Within r²SCAN, the point defect Li$_\text{Al}$ in CsCl-type rhodium aluminide (1 out of 16) is found to have a substitutional energy of 0.6 eV.

The point defect Ir$_\text{Ti}$ in monoclinic titanium trisulfide in P2$_{1}$/m (1 out of 8) was studied in r²SCAN+D3(BJ), where its substitutional energy equals 5.1 eV.

Within r²SCAN+SOC, the point defect V$_\text{Ta}^{0}$ in orthorhombic TaTi$_{3}$C$_{4}$ (tantalum titanium carbide) in Cmmm (supercell size: 48 atoms, reference: pure elements) (remark: doubtful: it includes the strain energy of another functional's geometry) is found to have an energy of formation of 7.9 eV.

Within GGA-PBEsol, the (10$\bar{1}$0) face of trigonal Mg$_{2}$Pd$_{3}$Sn intermetallic in P$\bar{3}$m1 (11.7 Å slab) is found to have a density of states within about 0.2 eV of the Fermi energy of 0.377 states/eV per atom.

The (10$\bar{1}$0) face of trigonal Ti$_{2}$Ru$_{3}$Ga intermetallic in P$\bar{3}$m1 (7.4 Å slab) was studied in r²SCAN, where its density of states within about 0.2 eV of the Fermi energy equals 0.530 states/eV per atom.

Within LDA, hexagonal La$_{6}$RhTe$_{2}$ (lanthanum rhodium telluride) in P$\bar{6}$2m is found to have a density of states within about 0.4 eV of the Fermi energy of 1.066 states/eV per atom.

Within r²SCAN, TaNi7As2 in I4/mmm is found to have a formation energy per atom of -0.2 eV/atom.

Within HSE06, the (101) face of tetragonal Sc$_{3}$PdNi$_{2}$ intermetallic in P4/mmm (12.0 Å slab) is found to have a density of states within about 0.2 eV of the Fermi energy of 0.510 states/eV per atom.

Experimentally, undoped NbS3 (P-1) has a band gap of 1.0 eV (photoconduction edge). The point defect Ta$_\text{Nb}$ (site 1 of 2) in niobium trisulfide-I (1 out of 8) was studied in HSE06+D3(BJ), where its computed maximum bandgap in the neighbourhood of the Fermi energy equals 0.964 eV and its computed energy of the lowest unoccupied state relative to the highest occupied state equals 0.964 eV.

Within SevenNet-0 (machine-learned potential), the point defect Si$_\text{C}^{0}$ in hexagonal Zr$_{4}$C$_{2}$SiSn in P$\bar{6}$m2 (supercell size: 32 atoms, reference: pure elements) is found to have an energy of formation of 2.0 eV.

The (001) surface of ScAu2Si in Cmcm (10.4 Å film) was studied in GGA-PBEsol, where its mean NN distance equals 2.534 Å, its slab thickness d between the centres of the outermost atoms equals 9.249 Å and its shortest interatomic distance d$_{min}$ equals 2.360 Å.

orthorhombic Cs$_{2}$CuMnI$_{2}$Cl$_{4}$ in Fmmm was studied in PBEsol+DMFT (remark: doubtful: differences from other cells or methods may come from unequal k-meshes, smearings or other settings), where its highest long-lived on-site d-electron moment in the paramagnetic (PM) phase equals 4.738 μB and its instantaneous d-shell moment (maximum over sites) equals 4.768 μB.